Simulation summary

Calculations on K2MgI4 [I4/mmm] with DFT-PBEsol yield a mean electron effective mass of 0.65 m_e.
With DFT-PBEsol, we obtain for rutile GeO2 [P42/mnm] (-2.4% biaxial strain in the (001) plane) a bulk modulus of 275 GPa. When unstrained GeO2 (argutite, P42/mnm) is measured, the bulk modulus is 258 GPa (isothermal).
Calculations on PtAg₃ [#221] with PET-OMAD-S (machine-learned potential) yield a bulk modulus of 145 GPa.
With rVV10, we obtain for TaKO₃ [#221] a theoretical smallest direct gap of 2.805 eV. Experiment gives it a smallest direct gap of 4.35 eV (single crystal, spectroscopic ellipsometry).
Calculations on Hf2Si [I4/mcm] with DFT-PBEsol yield a resistivity from phonons at 300 K (in the basal plane) of 34.09 μΩ cm, a resistivity from phonons at 300 K (along c) of 13.58 μΩ cm, an electron-phonon coupling constant λ of 0.245 and an electrons' mean free path at 300 K of 9.407 nm.
Calculations on ZnSiN₂ [#166] with DFT-PBEsol yield a hole mass (harmonic mean over directions) of 0.666 m_e, a shear modulus (Hill average) of 126.8 GPa, a Young's modulus (Hill average) of 326.0 GPa, an elastic constant C11 of 547.8 GPa and an elastic constant C12 of 133.6 GPa.
With DFT (LDA), we obtain for NaNCO [#160] (+1.5% biaxial strain in the (0001) plane, other dimensions held) a hole mass (harmonic mean over directions) of 2.303 m_e.
Calculations on TiHfCN [#156] with DFT-r2SCAN yield a resistivity times mean free path, ρλ (mean over directions) of 13.15 10⁻¹⁶ Ω m², a resistivity times mean free path, ρλ (in the basal plane) of 20.26 10⁻¹⁶ Ω m², a resistivity times mean free path, ρλ (along c) of 7.722 10⁻¹⁶ Ω m², a Poisson's ratio (Hill average) of 0.256, a longitudinal speed of sound in a polycrystal of 6.880 km/s and a transverse speed of sound in a polycrystal of 3.941 km/s. As measured, TiHfCN (alloy, Fm-3m) has a Poisson's ratio of 0.21 (sound velocity).